Computed values

PBEsol run on Hf4FeGa (space group No. 124) (remark: without LO-TO splitting) finished: ω_max(Γ) = 256 cm⁻¹
vdW-DF2 run on Ba2NCl (space group R-3m) (remark: without LO-TO splitting) finished: ω_max(Γ) = 348 cm⁻¹
PBEsol run on Sc4PtNi2Ge (space group No. 166) (remark: without LO-TO splitting) finished: ω_max(Γ) = 255 cm⁻¹
PBEsol run on Pt3AgIn2 (space group No. 123) (remark: without LO-TO splitting) finished: ω_max(Γ) = 178 cm⁻¹
PBEsol run on valentinite (Sb2O3), uniaxially strained by -2.25% along [001] (remark: without LO-TO splitting) finished: ω_max(Γ) = 654 cm⁻¹ [observed: unstrained Sb2O3 (Pccn): highest zone-centre phonon 683 cm⁻¹ (by Raman scattering)]
PET-OMAD-S (machine-learned potential) run on In4PBi2Sb (space group I-4) (remark: without LO-TO splitting) finished: ω_max(Γ) = 289 cm⁻¹
PET-OMat-S (machine-learned potential) run on Ti3Ru4Ni2Al3 (space group No. 156) (remark: without LO-TO splitting) finished: ω_max(Γ) = 332 cm⁻¹
MACE-MPA-0 (machine-learned potential) run on Mn2Co4SiGe (space group No. 123) (remark: without LO-TO splitting) finished: ω_max(Γ) = 324 cm⁻¹